* CaCu2SiSe3Te [#40]: HSE06 calculated bandgap 1.98 eV
* ordered Ba0.5Sr0.5O [#123]: HSE06 formation energy per atom -2.61 eV/atom
* HfTiGe2O8 [I-4], +1.6% biaxial strain in the (001) plane: HSE06 calculated minimum vertical band gap 4.170 eV, median energy of optical transitions 9.369 eV
* ScRhCoSi2 [#22]: r2SCAN electronic density of states near the Fermi level (within about 0.4 eV) 0.454 states/eV per atom, energy per atom referenced to the I-4m2 atomic arrangement -7.072 meV atom⁻¹
* Pr2Zr2O5S2 [#139], ε_biax = -1.5% in the (001) plane: HSE06 net magnetization 0.36 Bohr magnetons per atom
* Li3UO4 [I4/mmm]: SevenNet-0 (machine-learned potential) average volume per atom 10.8 Å3/atom
* BaZnIn [#12]: PET-OMat-S (machine-learned potential) formation energy per atom -0.34 eV/atom
* Sr2HfSnSe6 [P4mm]: LDA electronic density of states near the Fermi level (within about 0.2 eV) 0.417 states/eV per atom
* PdCu5 [#189]: r2SCAN electronic density of states near the Fermi level (within about 0.2 eV) 0.330 states/eV per atom, Hill-averaged shear modulus GH 47.05 GPa, isotropic Young's modulus in the Voigt–Reuss–Hill (VRH) scheme 128.9 GPa, c11 234.6 GPa, c12 153.8 GPa, c13 109.8 GPa
* Ag4Au5Mn [#10]: PBEsol (remark: not the ground state) softest optical mode frequency at q = 0 (negative if unstable) 51.20 1/cm
* rocksalt mercury sulfide: r2SCAN (remark: doubtful: it includes the strain energy of another functional's geometry) formation energy per atom -0.12 eV/atom; vs expt.: HgS (α (cinnabar), P3121): formation enthalpy = -58.2 kJ/mol, or -0.302 eV/atom (298 K)
* C4H12I4N2 [#2], pressurized to 8 GPa: r2SCAN average volume per atom 11.1 Å3/atom; vs expt.: C4H12I4N2 (P-1) at ambient pressure: volume = 14.31 Å³/atom (85 K, diffraction)
* ordered Cs2.5K0.5P [#187]: SevenNet-0 (machine-learned potential) average volume per atom 45.0 Å3/atom
* SrIr2In9 [#191], +2.4% biaxial strain parallel to (11-20), zero out-of-plane strain: SG4 electronic density of states near the Fermi level (within about 0.4 eV) 0.344 states/eV per atom
* Ba2SrFe3O9 [#164], under +0.75% shear between [11-20] and [1-100]: PBEsol net magnetization 0.70 Bohr magnetons per atom
* ordered WS0.5Te0.75Se0.75 [#6]: rVV10 softest optical mode frequency at q = 0 (negative if unstable) 21.02 1/cm
* ZnO [R3m]: MVS calculated bandgap 1.43 eV; vs expt.: ZnO (phase not stated): band gap = 3.37 eV (intrinsic ZnO)
* ordered W0.75Mo0.25O3 [#47], ε_biax = +0.8% in the (010) plane: r²SCAN+rVV10 (remark: doubtful) average electron effective mass 0.24 m₀
* Hg3ZnTe4 [Pc]: r2SCAN formation energy per atom -0.28 eV/atom
* PtSbS [#198], pressurized to 6 GPa: r2SCAN unit cell dimension a 6.143 Å, ρ 9.995 g/cc, mean NN distance 2.513 Å, minimum first-shell coordination distance d_min of Sb 2.511 Å, d_max from Sb to its first coordination shell 2.610 Å, volumetric strain -4.691 %; vs expt.: PtSbS (ullmannite-type cubic, P213) at ambient pressure: a = 6.174 Å (300 K, powder X-ray diffraction)
* NiCu3 [#25]: AM05 average volume per atom 11.0 Å3/atom
* osmium tetroxide [#121]: HSE06+D3 calculated minimum vertical band gap 4.771 eV, Hill-averaged shear modulus GH 4.76 GPa, isotropic Young's modulus in the Voigt–Reuss–Hill (VRH) scheme 11.82 GPa, c11 14.05 GPa, c12 0.80 GPa, c13 6.69 GPa
* SrTiIrAl [#216]: PBEsol (remark: doubtful: the gap is so narrow that the bands may be inverted) harmonic average of the effective mass of holes over crystal directions 0.439 m₀
* Y3ScO6 [#148], pressurized to 4 GPa: PBEsol average volume per atom 13.5 Å3/atom